Computed values

Al2 As1 Ga1 P2 in No. 156 by GW (G0W0 from PBE) => calculated band gap 2.0 eV
Al2 Ga1 N1 P2 in No. 156, under biaxial strain of -2.25% in the (0001) plane by PBE0 => calculated band gap 1.5 eV
N2 Ti2 W1 Zr1 in No. 38, same cell size and shape as HfZrTi₂N₂ by GGA-PBE => calculated band gap 0.0 eV
delafossite copper gallium oxide in No. 166 by HSE03 => calculated band gap 2.2 eV [experiment: band gap = 2.55 eV (powder, optical absorption)]
tetragonal SiS2 in I-42d by HSE03 => calculated band gap 3.8 eV
gold by vdW-DF-cx => calculated band gap 0.0 eV [experiment: band gap = 0 eV (a metal, no gap)]
w-boron nitride in No. 186, (112̄0) in-plane biaxial strain of +1.6%, no out-of-plane cell relaxation by GW (G0W0 from PBEsol) => calculated band gap 6.7 eV [experiment: unstrained BN (hexagonal, P63/mmc): band gap = 6.0 eV (direct)]
rock-salt MgSe in Fm-3m by GW (G0W0 from PBEsol) => calculated band gap 2.9 eV [experiment: MgSe (zincblende, F-43m): band gap = 4.0 eV]
2H-tin disulfide, under biaxial strain of +1% in the (0001) plane by r2SCAN0 => calculated band gap 2.8 eV [experiment: unstrained SnS2 (hexagonal, P-3m1): band gap = 2.3 eV]
La1 Pd2 in No. 191, same cell size and shape as LaCu₂ by GGA-PBE => calculated band gap 0.0 eV
Rh2 Sr1 in No. 227 by GGA-PBE => calculated band gap 0.0 eV [experiment: band gap = 0 eV (a metal, no gap)]
dolomite-type SrB₂SnO₆ in No. 148 by DFT-LDA => calculated band gap 3.7 eV
B3 beryllium telluride, -1% [111] uniaxial strain by HSE => calculated band gap 2.5 eV [experiment: unstrained BeTe (zinc blende, F-43m): band gap = 2.8 eV (300 K, indirect, optical reflection)]
Ga2AlPAs2 in I-4m2 by rSCAN => calculated band gap 1.8 eV
K1 La1 Te2 in No. 166 by HSE06@PBE => calculated band gap 2.2 eV
tetragonal magnesium hydride by GW (G0W0 from PBE) => calculated band gap 5.6 eV
B2NAs in P-4m2 by GGA-PBE => calculated band gap 0.0 eV
barium nitride hydride in No. 166 by GGA-PBE => calculated band gap 1.1 eV
zinc-blende BeSe in F-43m, +1.5% uniaxial strain along [111] by HSE06@PBE => calculated band gap 3.4 eV [experiment: unstrained BeSe (F-43m): band gap = 4.0 eV]
AlB2-type tantalum diboride, under biaxial strain of -1% in the (112̄0) plane by WC => calculated band gap 0.0 eV [experiment: unstrained TaB2 (P6/mmm): band gap = 0 eV (metallic, no gap)]
cubic perovskite CsCaF3 in Pm-3m, at 6 GPa by HSE => calculated band gap 9.9 eV
MgO in Fm-3m by GW (G0W0 from PBE) => calculated band gap 7.2 eV [experiment: band gap = 7.7 eV (direct, optical)]
indium antimonide, 2 GPa by PBEsol0 => calculated band gap 1.0 eV [experiment: InSb (F-43m) at ambient pressure: band gap = 0.17 eV (298 K, direct)]
2H-silicon carbide, (101̄0) in-plane biaxial strain of +1%, no out-of-plane cell relaxation by HSE06@PBE => calculated band gap 3.2 eV [experiment: unstrained SiC (2H, P63mc): band gap = 3.2 eV]